Computed values

According to r2SCAN, KTi6Ru6Al2Bi2 (Pmm2) has a formation energy of -0.68 eV per atom.
According to r2SCAN, Ru2AlGeSi (P4/mmm) has a formation energy of -0.55 eV per atom.
According to r2SCAN, Np4Te5 (I4/m) has a formation energy of -1.39 eV per atom.
At the r2SCAN level, nisbite (NiSb2) shows a formation energy of -0.19 eV per atom. Measurements on it find a formation enthalpy of -74.1 kJ/mol, or -0.256 eV/atom (ε).
At the r²SCAN+U+rVV10 level, Cu(NO3)2 (Pbca) shows a formation energy of -0.45 eV per atom. In experiments on Cu(NO3)2 (phase not stated), the formation enthalpy is -310 kJ/mol.
According to HSEsol, Li3ThSnAs3 (R-3m) has a formation energy of -0.83 eV per atom.
According to r²SCAN+rVV10, Ta2O5 (I4/mmm) has a formation energy of -2.97 eV per atom. Measurements on Ta2O5 (phase not stated) find a formation enthalpy of -2050 kJ/mol (298 K).
At the HSE06 level, GaCr2VO6 (C2/c) shows a formation energy of -2.34 eV per atom.
At the r²SCAN+D4 level, Ho2YbN2 (P-3m1) shows a formation energy of -1.55 eV per atom.
According to r2SCAN, Zr15Ni16Sn14Sb2 (I-42m) has a formation energy of -0.70 eV per atom.
According to r2SCAN, B8SbAs5P2 (Pm) has a formation energy of -0.11 eV per atom.
According to r2SCAN, Ce3ZrO8 (Pm-3m) has a formation energy of -3.68 eV per atom.
According to PBEsol, KBiS2 (C2/c) has a formation energy of -0.77 eV per atom.
At the r2SCAN level, RhTc2O6 (P42/mnm) (no spin) shows a formation energy of -1.38 eV per atom.
According to r²SCAN+D4, hexagonal Ge2Sb2Te5 (P-3m1) has a formation energy of -0.07 eV per atom. Experimentally, it has a formation enthalpy of -96.16 kJ/mol (layered tetradymite-like, 298 K, silver-saturated, extrapolated from 455-505 K, EMF of galvanic cells).
At the r2SCAN level, coesite (SiO2) shows a formation energy of -3.01 eV per atom. Experimentally, it has a formation enthalpy of -216.4 kcal/mol, or -3.128 eV/atom (coesite).
According to r2SCAN, Mn6In2B (P-3m1) has a formation energy of -0.07 eV per atom.
According to vdW-DF-cx, BaPb3O4 (P-62c) has a formation energy of -1.57 eV per atom.
According to r2SCAN, GaAsO4 (I-4) has a formation energy of -1.61 eV per atom. Measurements on GaAsO4 (P3121) find a formation enthalpy of -240.6 kcal/mol, or -1.739 eV/atom (298 K).
At the HSE06 level, orthorhombic NaTaO3 (Pnma) shows a formation energy of -2.74 eV per atom. In the lab, it shows a formation enthalpy of -1378 kJ/mol, or -2.856 eV/atom (orthorhombic perovskite, powder, 298 K, oxide melt solution calorimetry with thermochemical cycle).
According to r2SCAN, Sc3Hf2TiC4 (C2/m) has a formation energy of -0.82 eV per atom.
According to r2SCAN, Cu2InGaO4 (P-3m1) has a formation energy of -1.36 eV per atom.
According to r2SCAN, LaNb3O6 (P-62m) has a formation energy of -2.99 eV per atom.
At the r2SCAN level, K4RuSb3F24 (Pmmm) shows a formation energy of -2.67 eV per atom.
At the r²SCAN+rVV10 level, HgZn2Be2S5 (Cmc21) shows a formation energy of -0.91 eV per atom.
According to HSE06, PbMn13SeS13 (P1) has a formation energy of -1.09 eV per atom.
According to r²SCAN+rVV10, RaNbO3 (Pm-3m) has a formation energy of -3.10 eV per atom.
According to r²SCAN+rVV10, In7AlAs8 (C2) has a formation energy of -0.39 eV per atom.
At the r2SCAN level, LaRhZnSi2 (I-4m2) shows a formation energy of -0.80 eV per atom.
According to r²SCAN+rVV10, InAsSe3 (R3m) has a formation energy of -0.38 eV per atom.
At the r²SCANh level, TlLa7GaAl7O24 (R3) shows a formation energy of -3.34 eV per atom.
At the r2SCAN level, NaBeAsO4 (I-4) shows a formation energy of -2.08 eV per atom.